{"formula": "GaHfTaN4 (gallium hafnium tantalum nitride)", "sg": "P4122, no. 91", "xc": "the learned potential PET-MAD, at its own relaxed structure and not DFT's", "volume V after geometry optimisation with a machine-learned force field [A^3/atom]": 11.95, "E_f (MLIP energies, MLIP-relaxed geometries) [eV/atom]": -1.218, "machine-learned force field energy above the hull of competing phases at MLFF-optimised geometries [meV atom⁻¹]": 83}
{"formula": "TiO2 (titanium oxide)", "sg": "C2, no. 5", "xc": "the learned potential PET-MAD, at its own relaxed structure and not DFT's", "volume V after geometry optimisation with a machine-learned force field [A^3/atom]": 11.20, "E_f (MLIP energies, MLIP-relaxed geometries) [eV/atom]": -3.250, "machine-learned force field energy above the hull of competing phases at MLFF-optimised geometries [meV atom⁻¹]": 90, "observed": "TiO2 (P42/mnm): volume = 10.39 Å³/atom (300 K, diffraction); TiO2 (phase not stated): formation enthalpy = -939.7 kJ/mol (298.15 K)"}
{"formula": "Al2Se3 (aluminum selenide)", "sg": "Pnma, no. 62", "xc": "the learned potential PET-MAD, at its own relaxed structure and not DFT's", "volume V after geometry optimisation with a machine-learned force field [A^3/atom]": 24.25, "E_f (MLIP energies, MLIP-relaxed geometries) [eV/atom]": -1.015, "machine-learned force field energy above the hull of competing phases at MLFF-optimised geometries [meV atom⁻¹]": -52, "observed": "Al2Se3 (Cc): volume = 24.63 Å³/atom (diffraction); Al2Se3 (phase not stated): formation enthalpy = -135 kcal/mol (298 K)"}
{"formula": "CaRhBi", "sg": "Pnma", "xc": "the learned potential PET-MAD, at its own relaxed structure and not DFT's", "volume V after geometry optimisation with a machine-learned force field [A^3/atom]": 22.87, "E_f (MLIP energies, MLIP-relaxed geometries) [eV/atom]": -0.640, "machine-learned force field energy above the hull of competing phases at MLFF-optimised geometries [meV atom⁻¹]": 45}
{"formula": "InTaF6", "sg": "R-3", "xc": "the learned potential PET-MAD, at its own relaxed structure and not DFT's", "volume V after geometry optimisation with a machine-learned force field [A^3/atom]": 15.90, "E_f (MLIP energies, MLIP-relaxed geometries) [eV/atom]": -3.140, "machine-learned force field energy above the hull of competing phases at MLFF-optimised geometries [meV atom⁻¹]": -66}
{"formula": "intermetallic Hf11In6Ga4", "sg": "I4/mmm, no. 139", "xc": "the learned potential PET-MAD, at its own relaxed structure and not DFT's", "volume V after geometry optimisation with a machine-learned force field [A^3/atom]": 20.33, "E_f (MLIP energies, MLIP-relaxed geometries) [eV/atom]": -0.406, "machine-learned force field energy above the hull of competing phases at MLFF-optimised geometries [meV atom⁻¹]": -17}
{"formula": "BaMg3O4 (barium magnesium oxide)", "sg": "Pm, no. 6", "xc": "the learned potential PET-MAD, at its own relaxed structure and not DFT's", "volume V after geometry optimisation with a machine-learned force field [A^3/atom]": 16.11, "E_f (MLIP energies, MLIP-relaxed geometries) [eV/atom]": -2.737, "machine-learned force field energy above the hull of competing phases at MLFF-optimised geometries [meV atom⁻¹]": 200}
{"formula": "intermetallic KNi5Cu3", "sg": "P2/c, no. 13", "xc": "the learned potential PET-OMat, at its own relaxed structure and not DFT's", "volume V after geometry optimisation with a machine-learned force field [A^3/atom]": 17.45, "E_f (MLIP energies, MLIP-relaxed geometries) [eV/atom]": 0.036, "machine-learned force field energy above the hull of competing phases at MLFF-optimised geometries [meV atom⁻¹]": 37}
{"formula": "SrZnNiO3 (strontium zinc nickel oxide)", "sg": "Pmmn, no. 59", "xc": "the learned potential PET-OMATPES, at its own relaxed structure and not DFT's", "volume V after geometry optimisation with a machine-learned force field [A^3/atom]": 12.05, "E_f (MLIP energies, MLIP-relaxed geometries) [eV/atom]": -1.864, "machine-learned force field energy above the hull of competing phases at MLFF-optimised geometries [meV atom⁻¹]": 56}
{"formula": "intermetallic AgAl", "sg": "P4/nmm, no. 129", "xc": "the learned potential PET-MAD, at its own relaxed structure and not DFT's", "volume V after geometry optimisation with a machine-learned force field [A^3/atom]": 16.58, "E_f (MLIP energies, MLIP-relaxed geometries) [eV/atom]": -0.014, "machine-learned force field energy above the hull of competing phases at MLFF-optimised geometries [meV atom⁻¹]": 32, "observed": "AgAl (R-3m): volume = 17.18 Å³/atom (diffraction)"}
{"formula": "Y6CdO10 (yttrium cadmium oxide)", "sg": "R3, no. 146", "xc": "the learned potential PET-MAD, at its own relaxed structure and not DFT's", "volume V after geometry optimisation with a machine-learned force field [A^3/atom]": 15.44, "E_f (MLIP energies, MLIP-relaxed geometries) [eV/atom]": -3.448, "machine-learned force field energy above the hull of competing phases at MLFF-optimised geometries [meV atom⁻¹]": 138}
{"formula": "SrAl3Ge2 (strontium aluminum germanide)", "sg": "P21/m, no. 11", "xc": "the learned potential PET-MAD, at its own relaxed structure and not DFT's", "volume V after geometry optimisation with a machine-learned force field [A^3/atom]": 22.04, "E_f (MLIP energies, MLIP-relaxed geometries) [eV/atom]": -0.362, "machine-learned force field energy above the hull of competing phases at MLFF-optimised geometries [meV atom⁻¹]": 57}
{"formula": "Cu2TiO5 (copper titanium oxide)", "sg": "C2/c, no. 15", "xc": "the learned potential PET-MAD, at its own relaxed structure and not DFT's", "volume V after geometry optimisation with a machine-learned force field [A^3/atom]": 10.07, "E_f (MLIP energies, MLIP-relaxed geometries) [eV/atom]": -1.437, "machine-learned force field energy above the hull of competing phases at MLFF-optimised geometries [meV atom⁻¹]": 217}
{"formula": "In2NbO3 (indium niobium oxide)", "sg": "Cmcm, no. 63", "xc": "the learned potential PET-MAD, at its own relaxed structure and not DFT's", "volume V after geometry optimisation with a machine-learned force field [A^3/atom]": 19.57, "E_f (MLIP energies, MLIP-relaxed geometries) [eV/atom]": -1.693, "machine-learned force field energy above the hull of competing phases at MLFF-optimised geometries [meV atom⁻¹]": 267}
{"formula": "Pt2VTe2 (platinum vanadium telluride)", "sg": "P21/m, no. 11", "xc": "the learned potential PET-OMATPES, at its own relaxed structure and not DFT's", "volume V after geometry optimisation with a machine-learned force field [A^3/atom]": 23.84, "E_f (MLIP energies, MLIP-relaxed geometries) [eV/atom]": -0.338, "machine-learned force field energy above the hull of competing phases at MLFF-optimised geometries [meV atom⁻¹]": 200}
{"formula": "SrGaS3 (strontium gallium sulfide)", "sg": "P1, no. 1", "xc": "the learned potential PET-MAD, at its own relaxed structure and not DFT's", "volume V after geometry optimisation with a machine-learned force field [A^3/atom]": 24.78, "E_f (MLIP energies, MLIP-relaxed geometries) [eV/atom]": -1.367, "machine-learned force field energy above the hull of competing phases at MLFF-optimised geometries [meV atom⁻¹]": 97}
{"formula": "Pt2O3 (platinum oxide)", "sg": "P-1, no. 2", "xc": "the learned potential PET-MAD, at its own relaxed structure and not DFT's", "volume V after geometry optimisation with a machine-learned force field [A^3/atom]": 12.30, "E_f (MLIP energies, MLIP-relaxed geometries) [eV/atom]": -0.373, "machine-learned force field energy above the hull of competing phases at MLFF-optimised geometries [meV atom⁻¹]": 211}
{"formula": "TaAu5", "sg": "P-3m1", "xc": "the learned potential PET-MAD, at its own relaxed structure and not DFT's", "volume V after geometry optimisation with a machine-learned force field [A^3/atom]": 17.76, "E_f (MLIP energies, MLIP-relaxed geometries) [eV/atom]": 0.016, "machine-learned force field energy above the hull of competing phases at MLFF-optimised geometries [meV atom⁻¹]": 73}
{"formula": "intermetallic BaCo4Pt2", "sg": "P-3, no. 147", "xc": "the learned potential PET-OMATPES, at its own relaxed structure and not DFT's", "volume V after geometry optimisation with a machine-learned force field [A^3/atom]": 17.39, "E_f (MLIP energies, MLIP-relaxed geometries) [eV/atom]": -0.336, "machine-learned force field energy above the hull of competing phases at MLFF-optimised geometries [meV atom⁻¹]": 57}
{"formula": "CoGe (cobalt germanide)", "sg": "P63/mmc, no. 194", "xc": "the learned potential PET-OMATPES, at its own relaxed structure and not DFT's", "volume V after geometry optimisation with a machine-learned force field [A^3/atom]": 13.24, "E_f (MLIP energies, MLIP-relaxed geometries) [eV/atom]": 0.007, "machine-learned force field energy above the hull of competing phases at MLFF-optimised geometries [meV atom⁻¹]": 112}
{"formula": "YIrB (yttrium iridium boride)", "sg": "P21/c, no. 14", "xc": "the learned potential PET-MAD, at its own relaxed structure and not DFT's", "volume V after geometry optimisation with a machine-learned force field [A^3/atom]": 17.23, "E_f (MLIP energies, MLIP-relaxed geometries) [eV/atom]": -0.830, "machine-learned force field energy above the hull of competing phases at MLFF-optimised geometries [meV atom⁻¹]": -6}
{"formula": "Mg9N2Te6", "sg": "I-43m, no. 217", "xc": "the learned potential PET-MAD, at its own relaxed structure and not DFT's", "volume V after geometry optimisation with a machine-learned force field [A^3/atom]": 25.10, "E_f (MLIP energies, MLIP-relaxed geometries) [eV/atom]": -0.788, "machine-learned force field energy above the hull of competing phases at MLFF-optimised geometries [meV atom⁻¹]": 248}
{"formula": "NiB4 (nickel boride)", "sg": "C2/m, no. 12", "xc": "the learned potential PET-OMATPES, at its own relaxed structure and not DFT's", "volume V after geometry optimisation with a machine-learned force field [A^3/atom]": 7.99, "E_f (MLIP energies, MLIP-relaxed geometries) [eV/atom]": 0.074, "machine-learned force field energy above the hull of competing phases at MLFF-optimised geometries [meV atom⁻¹]": 173}
{"formula": "HfTe (hafnium telluride)", "sg": "P4/nmm, no. 129", "xc": "the learned potential PET-MAD, at its own relaxed structure and not DFT's", "volume V after geometry optimisation with a machine-learned force field [A^3/atom]": 25.91, "E_f (MLIP energies, MLIP-relaxed geometries) [eV/atom]": -0.854, "machine-learned force field energy above the hull of competing phases at MLFF-optimised geometries [meV atom⁻¹]": -40}
{"formula": "YSeF", "sg": "R-3m", "xc": "the learned potential PET-MAD, at its own relaxed structure and not DFT's", "volume V after geometry optimisation with a machine-learned force field [A^3/atom]": 21.23, "E_f (MLIP energies, MLIP-relaxed geometries) [eV/atom]": -3.197, "machine-learned force field energy above the hull of competing phases at MLFF-optimised geometries [meV atom⁻¹]": 34, "observed": "YSeF (Pnma): volume = 21.28 Å³/atom (diffraction)"}
{"formula": "MgSc2TaS6 (magnesium scandium tantalum sulfide)", "sg": "R32, no. 155", "xc": "the learned potential PET-MAD, at its own relaxed structure and not DFT's", "volume V after geometry optimisation with a machine-learned force field [A^3/atom]": 20.37, "E_f (MLIP energies, MLIP-relaxed geometries) [eV/atom]": -1.716, "machine-learned force field energy above the hull of competing phases at MLFF-optimised geometries [meV atom⁻¹]": 90}
{"formula": "ScAlSiO5", "sg": "P-1, no. 2", "xc": "the learned potential PET-MAD, at its own relaxed structure and not DFT's", "volume V after geometry optimisation with a machine-learned force field [A^3/atom]": 10.36, "E_f (MLIP energies, MLIP-relaxed geometries) [eV/atom]": -3.344, "machine-learned force field energy above the hull of competing phases at MLFF-optimised geometries [meV atom⁻¹]": 61}
{"formula": "GaO (gallium oxide)", "sg": "Pnnm, no. 58", "xc": "the learned potential PET-MAD, at its own relaxed structure and not DFT's", "volume V after geometry optimisation with a machine-learned force field [A^3/atom]": 15.09, "E_f (MLIP energies, MLIP-relaxed geometries) [eV/atom]": -1.707, "machine-learned force field energy above the hull of competing phases at MLFF-optimised geometries [meV atom⁻¹]": 38}
{"formula": "Zr2MoN4 (zirconium molybdenum nitride)", "sg": "P21/m, no. 11", "xc": "the learned potential PET-MAD, at its own relaxed structure and not DFT's", "volume V after geometry optimisation with a machine-learned force field [A^3/atom]": 12.50, "E_f (MLIP energies, MLIP-relaxed geometries) [eV/atom]": -1.348, "machine-learned force field energy above the hull of competing phases at MLFF-optimised geometries [meV atom⁻¹]": 46}
{"formula": "Ta2Ge (tantalum germanide)", "sg": "Pnma, no. 62", "xc": "the learned potential PET-MAD, at its own relaxed structure and not DFT's", "volume V after geometry optimisation with a machine-learned force field [A^3/atom]": 16.79, "E_f (MLIP energies, MLIP-relaxed geometries) [eV/atom]": -0.372, "machine-learned force field energy above the hull of competing phases at MLFF-optimised geometries [meV atom⁻¹]": 11}
{"formula": "NiSi9 (nickel silicide)", "sg": "I-4, no. 82", "xc": "the learned potential PET-OMATPES, at its own relaxed structure and not DFT's", "volume V after geometry optimisation with a machine-learned force field [A^3/atom]": 19.35, "E_f (MLIP energies, MLIP-relaxed geometries) [eV/atom]": 0.178, "machine-learned force field energy above the hull of competing phases at MLFF-optimised geometries [meV atom⁻¹]": 281}
{"formula": "Mg3N2 (magnesium nitride)", "sg": "P-4m2, no. 115", "xc": "the learned potential PET-MAD, at its own relaxed structure and not DFT's", "volume V after geometry optimisation with a machine-learned force field [A^3/atom]": 13.09, "E_f (MLIP energies, MLIP-relaxed geometries) [eV/atom]": -0.608, "machine-learned force field energy above the hull of competing phases at MLFF-optimised geometries [meV atom⁻¹]": 316, "observed": "Mg3N2 (cubic, Ia-3): formation enthalpy = -461 kJ/mol"}